Computed values

Compound  Space group  Case  Functional  Remark  Result  experiment
TiTaO4  No. 35  (010) facet  DFT (PBEsol)  -  workfunction 4.3 eV  -
Rb2Ge4O9  No. 176  -  r2SCAN0  -  V/N 14 Å^3/atom  Rb2Ge4O9 (P-3c1): volume = 13.85 Å³/atom (diffraction)
ordered Sb2Te2Se0.5S0.5  No. 166  -  r2SCAN+rVV10  -  theoretical density 6.00 g/cm3; signed distance to the hull of all other phases (positive above) 2 meV/atom; cohesive energy 2.87 eV/atom  -
LiZnTiVN4  Pc  -  DFT (r2SCAN)  -  theoretical density 4.10 g/cm3; signed distance to the hull of all other phases (positive above) 46 meV/atom; cohesive energy 4.98 eV/atom  -
Cu9Sc5Se12  P31m  temperature: 300, bands: hse06, carriers: electrons, doping: 19  phonons at Γ and the response to a field (r2SCAN+rVV10)  -  static dielectric constant used in AMSET 20.4; effective energy of the polar optical phonons 29 meV  -
Ta2VCo20B6  No. 225  -  DFT (r2SCAN)  -  highest magnetic moment on any atom 1.49 μ_B; magnetization 0.90 T; magnitude of the spin polarisation P at the Fermi energy 57 %  -
CoBe6  No. 148  -  DFT (r2SCAN)  -  E_f 0.0 eV/atom  -
PdScO2  No. 166  (01-12) facet  DFT (PBEsol)  -  workfunction 4.7 eV  -
Al3BC  No. 194  -  hybrid DFT (HSE06)  -  calculated smallest valence-to-conduction band separation at the same k-point 2.34 eV  -
In2Ga3O6N  No. 186  -  DFT (r2SCAN)  -  E_f -1.7 eV/atom  -
tetragonal BiOI  P4/nmm  -  r2SCAN+rVV10  -  V/N 25 Å^3/atom  volume = 24.16 Å³/atom (diffraction)
Al6WO12  No. 148  temperature: 300  Boltzmann equation in PET-MAD, on a structure that the potential relaxed and DFT didn't  -  coherence fraction κC/κL at 300 K (MLIP, BTE) 20.25 %; τ_4ph⁻¹/τ_tot⁻¹ for heat-carrying phonons at T = 300 K (machine-learned potential, Boltzmann equation) 3.2 %; cutoff MFP giving half of the total lattice thermal conductivity at 300 K by the BTE with a machine-learned force field 16.9 nm; lattice thermal conductivity along the a axis at 300 K from the Boltzmann transport equation with a machine learning interatomic potential 5.29 W/(m·K); κL along b at 300 K (BTE, MLIP) 5.29 W/(m·K); c-axis phonon thermal conductivity κph at T = 300 K (Boltzmann transport equation, MLFF) 6.64 W/(m·K)  -
PdS2  P21/c  -  hybrid DFT (HSE06)  -  calculated band gap Eg 1.5 eV  PdS2 (Pbca): band gap = 0.7 eV
Ca2ScTaO6  No. 2  (100) facet  DFT (r2SCAN)  may be polar  surface energy per unit area 1.5 J/m²  -
Pd2PbBi4  No. 139  -  optB86b-vdW  -  net magnetic moment μ 0.0 μB per atom  -
Ta3Si2  P4/mbm  -  r2SCAN+rVV10  -  hyperbolic bandwidth 0.00 eV; C* 6; CIELAB lightness 78; a* -1; colour coordinate b* 6; minimum plasma frequency over polarization directions 3.02 eV  -